Calculated properties

crystal, space group, case, method, remark, result, lab value
TaInS2, P-6m2, +0.5% uniaxial strain along [1-100], r2SCAN+SOC, -, D(E) averaged from about 0.2 eV below to about 0.2 eV above E_F 0.303 states/eV per atom; average Fermi velocity 5.323 10⁵ m/s, -
SSeSn, -, "free-standing 2D crystal, +1.6% biaxial strain in its plane", r2SCAN+rVV10, doubtful: the differences between the cells may be largely numerical noise or rounding, electron band mass 0.35 mₑ, -
MoSeTe, "P63mc, no. 186", -, DFT (LDA), -, electron band mass 0.48 mₑ, -
LaO3Sc, "R-3c, no. 167", at 4 GPa, DFT (LDA), -, electron band mass 1.03 mₑ, -
NbOTe, "Cmmm, no. 65", -, SevenNet-0 (machine-learned potential), -, frequency of the lowest Γ-point optical mode (negative values denote imaginary frequencies) -144.3 cm⁻¹, -
BaGa2Li2, "I4/mmm, no. 139", -, PET-OMAD-S (machine-learned potential), -, formation energy per atom -0.29 eV per atom, -
1T-Se2Ta, "P-3m1, no. 164", +2% biaxial strain in the (0001) plane, r2SCAN+rVV10, -, atomic volume 22.9 Å³/atom, unstrained Se2Ta (P63/mmc): volume 21.58 Å³/atom (diffraction)
Ba2NiMoO6, Fm-3m, on the lattice of Sr2NiMoO6, DFT-PBE, -, calculated energy gap 0.81 eV, -